Simulation summary

According to SevenNet-l3i5 (machine-learned potential), orthorhombic Ni4Pt2Si3 (Amm2) has an average volume per atom of 12.9 Å^3/atom.
According to PBE+D3(BJ), a 2D slab of hexagonal MoPI (P63mc) (4-layer-thick film) (remark: doubtful) has a vacuum work function of 5.19 eV.
In the lab, InSe (phase not stated) shows a formation enthalpy of -28 kcal/mol (298 K). At the PBE+D3(BJ) level, epsilon-InSe shows a heat of formation of -0.48 eV atom⁻¹.
According to DFT (PBEsol), monoclinic ordered Ta0.5Nb0.5P (Pc) (remark: doubtful) has a Voigt–Reuss–Hill shear modulus of 117.3 GPa, a Young's modulus (Voigt–Reuss–Hill average) of 296.8 GPa, a Poisson's ratio (Hill) of 0.265, a longitudinal wave speed c_L in a polycrystal of 6.387 km s⁻¹, a transverse sound velocity v_t of the polycrystalline aggregate of 3.612 km s⁻¹ and a Debye temperature from elastic constants of 479.6 K.
According to DFT (PBEsol), a (110)-oriented surface of C11b WSi2 (thickness t = 15.9 Å) has an electronic DOS in a window of about ±0.2 eV centered on the Fermi energy of 0.410 states/eV per atom.
According to DFT (PBE), tetragonal SnSi2Ge3 (I-4m2) has a theoretical widest gap in the density of states around E_F of 0.297 eV and a theoretical energy gap between occupied and unoccupied states of 0.297 eV.
According to DFT (PBE), the (100) surface of SnSiO4 (P21) (4.6 Å film) has an IP of 8.02 eV.
According to DFT (PBEsol), monoclinic NiCu3 (C2/m) (remark: doubtful: the average over energy may be far from the value at the Fermi level itself, and can even change the other way) has an electronic DOS in a window of about ±0.4 eV centered on the Fermi energy of 0.523 states/eV per atom.
At the PBEsol+D3 level, Zn at the Al position (Zn_Al) in orthorhombic ordered Ga0.75Al0.25As (I222) (+0.5% (100) epitaxial strain, dopant fraction 1/4) (remark: doubtful: it includes the strain energy of another functional's geometry) shows a ΔE_sub of 1.13 eV.
At the DFT (PBEsol) level, Ti at the In position (Ti_In) (site 1 of 2) in tetragonal LiCuIn2Se4 (I-4) (x_Ti = 25%) shows a cell length a of 5.780 Å, a lattice parameter c of 11.71 Å, an average of the 4 shortest interatomic distances from the doping site of 2.458 Å and a relative change in volume per atom of -1.796 %.
At the HSE06@PBE level, a (010)-oriented surface of orthorhombic Cd2ZnTe3 (Imm2) (thickness t = 6.7 Å) shows an IP of 5.53 eV.
At the PBE+D3(BJ) level, a 2D slab of trigonal ZrPCl (P3m1) (1 monolayer) shows an average nearest-neighbour interatomic distance of 2.582 Å, a vertical height h between the lowest and highest atoms of 3.068 Å and a cell length a of 3.672 Å.
At the PW91 level, the (11-20) surface of CuPt-ordered InGaAs2 (R3m) (6.2 Å film) shows an EA of 4.66 eV.
At the rev-vdW-DF2 level, the neutral Fe self-interstitial (Fe_i) in CdI2-type FeI2 (supercell size: 24 atoms, chemical potential limit: I-rich) shows an E_form of 2.54 eV.
At the DFT-LDA level, a (11-20)-oriented surface of rhombohedral NiPd (R-3m) (thickness t = 5.3 Å) shows a surface energy σ of 2.34 J/m^2.
At the DFT (PBE) level, a (110)-oriented surface of fcc Al (thickness t = 8.5 Å) shows an electronic DOS in a window of about ±0.2 eV centered on the Fermi energy of 0.537 states/eV per atom.
According to DFT (r2SCAN), a (100)-oriented surface of tetragonal YNi2Si2 (I4/mmm) (thickness t = 5.9 Å) (remark: doubtful: it includes the strain energy of another functional's geometry) has a surface energy σ of 1.93 J/m^2.
According to DFT (r2SCAN), tetragonal ordered Cd0.5Hg0.5Te (P-4m2) has an E_mix (ref. CdTe and HgTe, both F-43m) of 5.087 meV atom⁻¹.
In the lab, BN (P-6m2) shows an optical gap of 6.04 eV (deep-UV cryogenic micro-photoluminescence of the exciton). According to PBE0, hexagonal BN (P-6m2) has a theoretical energy band gap of 6.38 eV.
According to DFT (PBEsol), rhombohedral NaLiSbNbO6 (R3) has a theoretical energy band gap of 2.40 eV.
According to AM05, Sc at the Ca position (Sc_Ca) (next to 1 Ge and 3 Si) in orthorhombic ordered SrCaSi0.5Ge0.5 (Pmn21) (1 of 8 replaced) (remark: doubtful: it includes the strain energy of another functional's geometry) has a ΔE_sub of 0.37 eV.
At the PBE+D3(BJ) level, rhombohedral ordered InP0.6Sb0.4 (R3m) (remark: doubtful: it includes the strain energy of another functional's geometry) shows a heat of formation of -0.08 eV atom⁻¹.
Experimentally, CuF2 (P21/c) has a = 3.294, b = 4.568, c = 5.358 Å (4.2 K, neutron powder diffraction, on the paper's own axes) and a density of 4.85 g/cm³. According to DFT (PBEsol), monoclinic CuF2 has a cell length a of 3.158 Å, a unit-cell parameter b of 4.625 Å, a lattice parameter c of 5.409 Å, a density ρ of 5.009 g/cm^3, an average nearest-neighbour interatomic distance of 1.920 Å and a cell angle beta (conventional cell) of 121.6 °.
According to DFT (r2SCAN), orthorhombic Al2NP (C222) ((110) biaxial strain ε_∥ = +0.8%, ordered-cell indexing) (remark: doubtful) has an electronic DOS in a window of about ±0.4 eV centered on the Fermi energy of 0.048 states/eV per atom.